UP2S7 (Fddd): theory against experiment

### Volume
| source | value | notes |
|---|---|---|
| r2SCAN+rVV10 | 25.71 Å³/atom | calculated |
| lab | 25.51 Å³/atom | 296 K, diffraction |